First-principles data

According to perturbation theory (r2SCAN), rucklidgeite (PbBi2Te4) has an ε_inf specified in the AMSET settings of 24.6.

At the LDA level, MgNb2O6 (Pbcn) (compare: mixture) shows a LDA equilibrium volume of 10.95 Å^3/atom and an energy of formation ΔE_f (DFT-LDA) of -3.069 eV per atom. In experiments on it, the volume is 11.31 Å³/atom (diffraction) and the formation enthalpy is -2576 kJ/mol (powder, DSC heat of reaction of MgO with Nb2O5).

According to r²SCAN, Fe2TiGa (Fm-3m) has a theoretical density of 7.19 g/cm^3, an energy above the convex hull of competing phases of 103 meV atom⁻¹, an energy of cohesion of 4.40 eV per atom and a density of states at the Fermi level of 1.41 per eV per atom.

According to PBEsol, LiPd6Te (I4/mmm) has a bulk resistivity at room temperature of 10 μΩ·cm.